In experiments on C18H10Cl2O2S2 (P-1) at ambient pressure, the optical gap is 2.08 eV (295 K, optical spectroscopy). DFT (LDA) gives C₁₈H₁₀Cl₂O₂S₂ (space group P1̄, triclinic) (at a pressure of 0.5 GPa) a calculated minimum direct energy gap of 1.239 eV.
DFT (r2SCAN) gives Mn₄Cu₃Al (space group Immm, orthorhombic) a calculated Eg of 0.00 eV.
rVV10 gives C14H8N2 (space group P21) (at 3 GPa) (remark: doubtful: this method may have relaxed the cell to another structure than the given one) a minimum optical phonon frequency ω_min at the Γ point (imaginary modes negative) of 36.59 1/cm.
optPBE-vdW predicts that HfPdAg (space group I4mm) (+1% uniaxial strain along [110], other dimensions held) has a density of electronic states g(E) within roughly 0.2 eV on either side of the Fermi level of 0.397 states/eV per atom, an average electron speed at the Fermi level of 5.160 10⁵ m/s, a strain energy of 1.349 meV per atom and an applied uniaxial stress (σ > 0 for tension) of 2.458 GPa.
r²SCAN+D3(BJ) predicts that HfW₂Se₈ (space group P3̄m1, trigonal) has a heat of formation of -0.33 eV atom⁻¹.
vdW-DF2 predicts that RbCrSe₂O₈ (space group P3̄, trigonal) has a heat of formation of -1.26 eV atom⁻¹.
DFT-PBEsol gives Ta₆IrRh (space group Pm3̄, cubic) (remark: without LO-TO splitting) an ω_max(Γ) of 276 1/cm.
DFT (r2SCAN) gives MgPdAu6 (space group I4/mmm) a reflectance at 589 nm of 61.16 %, an extinction coefficient k at 589 nm of 3.153 and an extinction coefficient k at 193 nm of 1.502.
SCAN+rVV10 gives ZrNbIr10 (space group C2/m) a density of electronic states g(E) within roughly 0.4 eV on either side of the Fermi level of 0.687 states/eV per atom.
r²SCAN+D3(BJ) predicts that CIn₄Cl₆O (space group R3m, rhombohedral) has a cell volume per atom of 30.2 Å³ per atom.
PET-OMat-S (machine-learned potential) predicts that MoCoGaC (space group P6₃mc, hexagonal) has a shear modulus (VRH average) of 84.58 GPa, an E_Hill of 219.6 GPa, a structural energy difference relative to the P3̄m1 form of -3.06 meV per atom, a Poisson's ratio νH in the Hill approximation of 0.298, a longitudinal wave velocity of the polycrystalline aggregate of 6.008 km s⁻¹ and a polycrystalline transverse sound velocity of 3.222 km s⁻¹.
TASK gives C10H34N4Na2O22P4 (space group P-1) (remark: doubtful) a me* of 9.11 m₀.